Zr2N2Te [No. 164], ε_[11-20] = +1.5%, uniaxial / HSE / calculated band gap 0.00 eV
Cu2BiScSe4 [No. 42] / ωB97X / calculated band gap 5.31 eV
BaSr3SeTe3 [No. 38], ε_biax = +2% in the (010) plane / DFT-LDA / calculated band gap 1.67 eV
MnFe2Ni [No. 123], ε_biax = +1.6% in the (001) plane / HSE / calculated band gap 0.00 eV
CdGaSbS [No. 160] / rSCAN / calculated band gap 0.50 eV
KGaSiS4 [No. 82], ordered, space group I-4, 100% unlike pairs / DFT-LDA / calculated band gap 3.01 eV
V6Cu3Ag [Amm2], -1% biaxial strain in the (100) plane / r²SCAN / calculated band gap 0.00 eV
Sc2Hg3Sb4 [No. 215], ε_[110] = +1.2%, uniaxial / HSE / calculated band gap 0.91 eV
Ti2MnPt2CoAl2 [C222], C222 order / GGA-PBEsol / calculated band gap 0.00 eV
SnReS4 [C2/m], at 6 GPa / HSE / calculated band gap 0.00 eV
IrPdNi4Ge4Si2 [No. 107], ε_biax = +2.4% in the (100) plane / HSE / calculated band gap 0.00 eV
ZrAg2Ga [No. 225] / HSEsol / calculated band gap 0.00 eV
GaSF [No. 156], at 2 gigapascals / AK13 / calculated band gap 4.62 eV
MgPbP2 [I-42d], +2.4% uniaxial strain along [001], other dimensions held / HSE / calculated band gap 1.03 eV
NbSnPtS6 [No. 156], +2.25% shear, axes [1-100] and [11-20] / HSE / calculated band gap 0.00 eV
zinc-blende BP [F-43m] / HSE06@PBE / calculated band gap 1.97 eV [lab value: band gap 2.0 eV (zinc blende)]
SrS [Pm-3m] / AM05 / calculated band gap 1.64 eV [lab value: SrS (Fm-3m): band gap 4.1 eV (298 K)]
HgGaTe2 [No. 140] / HSE / calculated band gap 0.00 eV
C12H12N2Te2 [No. 2], at 3 gigapascals / HSE06+D3 / calculated band gap 1.95 eV
ErZrCo2 [No. 225], ε_biax = -1.5% in the (110) plane / HISS / calculated band gap 0.00 eV
Mo2CrRuN4 [No. 156], ordered, space group P3m1, 9% unlike pairs / GGA-PBEsol / calculated band gap 0.00 eV
ilmenite-type MgGeO3 / HSE / calculated band gap 6.02 eV [lab value: MgGeO3 (Pbca): optical gap 5.68 eV (polycrystal, 295 K, diffuse reflectance)]
C28H32CdO9 [No. 5] / HSE06+D3 / calculated band gap 3.83 eV
Zr2PtNi [No. 38] / r²SCAN / calculated band gap 0.00 eV